Computed values

Be3ZnSTe2Se (Cm, no. 8) | PBE | bulk modulus: 63 GPa
intermetallic PtPb4 (P4/nbm, no. 125) | PBEsol | volume: 26.6 Å³/atom; vs expt.: volume = 26.55 Å³/atom (diffraction)
Ga2AlSb3 (gallium aluminum antimonide) (P3m1, no. 156), (11-20) surface plane, 8.8 Å thin film | PBE | electron affinity: 3.91 eV
W2MoSi6 (tungsten molybdenum silicide) (C2/m, no. 12) | PBE | lattice constant a: 8.502 Å | lattice constant b: 3.228 Å | lattice constant c: 9.677 Å
ScGa3O6 (scandium gallium oxide) (R3, no. 146) | LDA | computed band gap: 3.31 eV
intermetallic LaPd5 (P6/mmm, no. 191), neutral Pd vacancy defect (8-fold site), 36 atoms per supercell | RPBE | density of states within about 0.4 eV of the Fermi level: 0.680 states/eV per atom
1T-titanium disulphide (P-3m1, no. 164), +1% biaxial strain in the (0001) plane | rev-vdW-DF2 | lattice constant a: 3.417 Å | lattice constant c: 5.626 Å; vs expt.: unstrained TiS2 (P-3m1): a = 3.411 Å (powder X-ray diffraction)
Ti2MoSi6 (titanium molybdenum silicide) (C222, no. 21), (001) surface plane, 6.5 Å thin film | LDA | density of states within about 0.2 eV of the Fermi level: 0.892 states/eV per atom